Computed values

1. ordered In$_{0.25}$Al$_{0.75}$N (space group #8), +3% strain along [010], no Poisson relaxation: HSE06@PBE theoretical smallest direct gap 3.434 eV
2. Mg2SSe (space group P-4m2), +2% biaxial strain in the (001) plane, other dimensions held: GW (G0W0 from LDA) theoretical smallest direct gap 3.936 eV
3. Pb$_2$ScNbO$_6$ (space group #25), cell parameters taken from Ca$_2$ScNbO$_6$: PBE theoretical smallest direct gap 2.333 eV [experiment: unstrained Pb2ScNbO6 (alloy, Pm-3m): band gap = 3.2 eV (optical absorption edge)]
4. ordered BaZr$_{0.5}$Ti$_{0.5}$O$_3$ (space group #123): GW (G0W0 from PBE) theoretical smallest direct gap 3.353 eV
5. HgZn$_5$Se$_6$ (space group #6), +1% biaxial strain parallel to (001): HSE06@PBE theoretical smallest direct gap 1.585 eV
6. ordered CsPbCl$_{1.5}$Br$_{1.5}$ (space group #115), under an applied pressure of 4 GPa: PBE+D3(BJ) theoretical smallest direct gap 1.382 eV [experiment: CsPbCl1.5Br1.5 (alloy, Pnma) at ambient pressure: band gap = 2.72 eV]
7. 2H-ScCuO2 (space group P63/mmc), -2.4% biaxial strain in the (10-10) plane: r²SCAN theoretical smallest direct gap 2.596 eV [experiment: unstrained ScCuO2 (3-layer polytype, R-3m): optical gap = 3.88 eV (powder, UV-vis absorption spectra)]
8. BaAl$_2$ZrO$_6$ (space group #155): HSE06@PBE theoretical smallest direct gap 4.977 eV
9. K$_4$AgAuBi$_2$ (space group #12), -0.5% biaxial strain parallel to (100): HSE06@PBE theoretical smallest direct gap 1.692 eV
10. WSeTe, 2D sheet, uniaxial strain ε$_{yy}$ = -1%, y in-plane and ⊥ shortest lattice vector: PBEsol theoretical smallest direct gap 1.413 eV
11. ordered Hf$_{0.25}$Zr$_{0.75}$O$_2$ (space group #115), uniaxial [001] strain of +1.2%: HSE06@PBE theoretical smallest direct gap 6.178 eV
12. Ti2SSe3, sheet, on the lattice of Sn2SSe3: HSE06 theoretical smallest direct gap 1.508 eV